Simulation summary

Br6 Fe1 Mo1 [P-31m] by r2SCAN+U => magnetic moment per atom 0.0 μB/atom
Sr2ScIrO6 [P21/c] by r2SCAN => volume 13 Å3/atom
KN3 [C2/m] by r2SCAN => volume 17 Å3/atom [experiment: KN3 (I4/mcm): volume 16.62 Å³/atom (diffraction)]
Rb2 Sb3 Tl1 [R3m] by r2SCAN+rVV10 => mass density 5.58 g/cc, E_compound − E_competing phases 14 meV per atom, atomisation energy per atom 2.45 eV atom⁻¹
Ba2AsP5 [P1] by r2SCAN+rVV10 => volume 25 Å3/atom
H3 Mn3 N1 S3 [P2_1/m] by r2SCAN+rVV10 => computed smallest direct gap 1.63 eV
Bi5 Se12 Y3 [R3m] by r2SCAN+rVV10 => mass density 6.51 g/cc, E_compound − E_competing phases 26 meV per atom, atomisation energy per atom 3.98 eV atom⁻¹
YCuTe2 [P63mc] by r2SCAN => E_f -1.1 eV atom⁻¹
Cr1 Cs2 I4 [Cmce] by r2SCAN+rVV10 fit to orders => magnon band width W_mag (fit to spin configurations) 174 meV, Weiss temperature θ from a fit to spin-configuration energies 674 K
NiAs-type MgPo by r2SCAN => mass density 6.71 g/cc, atomisation energy per atom 2.66 eV atom⁻¹ [experiment: density 6.7 g/cm³ (NiAs type, calculated from lattice parameters)]
Au1 Cl4 Pd1 Rb1 [C2/m] by r2SCAN => magnetic moment per atom 0.0 μB/atom
Hf1 La1 N1 O2 [I2_12_12_1] by HSE06 => computed smallest direct gap 3.96 eV, mass density 8.70 g/cc, E_compound − E_competing phases 22 meV per atom [experiment: Hf1 La1 N1 O2 (Pnma): band gap 3.35 eV]
Be1 C1 O3 [P3_121] by r2SCAN => high-frequency dielectric constant ε_∞ (r2SCAN) 2.67
In1 Na5 S4 [I-42d] by r2SCAN => magnetic moment per atom 0.0 μB/atom
Ba1 K1 Pt1 Sb1 [Ama2] by PBEsol => volume 30 Å3/atom
Ba2 Bi3 F13 [I4mm] by r2SCAN => magnetic moment per atom 0.0 μB/atom
I6 K2 Sb1 [P2_1/c] by r2SCAN+rVV10 => volume 41 Å3/atom
Ir2 P2 Th1 [P4/nmm] by PBEsol => mass density 13.66 g/cc, total density of states (TDOS) at E_F 0.46 per eV per atom
Li2 N3 V1 Y1 [C2/m] by r2SCAN+rVV10 => computed E_gap 0.4 eV
B1 Co1 F7 [Cmm2] by r2SCAN+U => maximum magnetic moment on an individual atom 3.19 Bohr magnetons, J_s 0.00 T, magnetic energy difference ΔE = E_other − E_FM (lowest-energy other order) -8 meV per magnetic atom
ordered Zr0.5Ti0.5NI [Pmm2] by r2SCAN+rVV10 => volume 23 Å3/atom
Cl4 Cu3 O1 [P2/c] by rev-vdW-DF2 => maximum magnetic moment on an individual atom 0.42 Bohr magnetons, J_s 0.00 T, magnetic energy difference ΔE = E_other − E_FM (lowest-energy other order) -37 meV per magnetic atom
Be2 Os1 [P6_3/mmc] by PBE => volume 10 Å3/atom
C5 Gd1 Ta2 W2 [R-3m] by r2SCAN => magnetic moment per atom 0.0 μB/atom
Ac1 N1 Sn1 [C2/m] by r2SCAN+rVV10 => volume 25 Å3/atom
MnF2·2H2O [Imm2] by r2SCAN+rVV10 => volume 8 Å3/atom
Na2CrO4 [I-4] by r2SCAN => magnetic moment per atom 0.0 μB/atom
Ca1 O4 V2 [Fddd] by r2SCAN+U => volume 12 Å3/atom [experiment: Ca1 O4 V2 (Pnma): volume 10.54 Å³/atom (diffraction)]
chalcopyrite AgGaTe2 by HSE06 => volume 31 Å3/atom [experiment: volume 29.51 Å³/atom (diffraction)]
Cs2 Ni1 Sb2 [Cmcm] by HSE06 => computed smallest direct gap 1.53 eV
H3 Zr2 [Ia-3d] by PBEsol => mass density 6.11 g/cc, total density of states (TDOS) at E_F 0.31 per eV per atom
ordered Rb0.5Na1.5PdC2 [P3m1] by r2SCAN+rVV10 => mass density 3.38 g/cc, E_compound − E_competing phases 129 meV per atom, atomisation energy per atom 4.33 eV atom⁻¹